formula, space group, case, method, mean atomic volume [Å^3/atom], experiment
fcc Ir, Fm-3m, -, r2SCAN meta-GGA, 14.2, volume 14.15 Å³/atom (diffraction)
Sn4GeSTe4, R3m, +1% biaxial strain parallel to (11-20), PET-OMat-S (machine-learned potential), 31.1, -